DFT results

At the r2SCAN level, ZnCu2I4 [#121] shows a lattice constant a of 6.071 Å, a lattice constant c of 11.91 Å, a density of 5.295 g/cm³ and a mean distance to the nearest neighbour of 2.616 Å.
According to HSE06, TaIr2Cu [I4/mmm] (+0.8% biaxial strain in the (001) plane) (remark: without LO-TO splitting) has a top optical phonon of 210 cm-1.
According to r2SCAN, ZrHf3Ba4O12 [#123] has a density of 7.752 g/cm³, a mean distance to the nearest neighbour of 2.263 Å, a lattice constant a of 4.184 Å, a lattice constant c of 16.74 Å and a mean distance from the Zr site to its 6 nearest neighbours of 2.098 Å.
According to r²SCAN+D3(BJ), InS [#166] (-3% biaxial strain in the (0001) plane) (remark: without LO-TO splitting) has a top optical phonon of 316 cm-1. Experiment gives unstrained InS (Pnnm) a highest zone-centre phonon of 317.6 cm⁻¹ (single crystal, 300 K, Raman scattering).
According to SCAN+rVV10, rhombohedral Bi2Te3 [#166] (+3% uniaxial strain along [11-20]) has an energy relative to the unstrained cell of 4.582 meV/atom and a uniaxial stress, positive in tension of 1.365 GPa.
At the r2SCAN level, Al3Sc2N5 [#44] shows an energy of formation of -1.63 eV/atom.
According to MACE-MPA-0 (machine-learned potential), SnCaNa2Br6 [#146] has a bulk modulus of 19 GPa.
According to BLYP, NaLi2O9 [Imm2] has a computed band gap of 0.00 eV.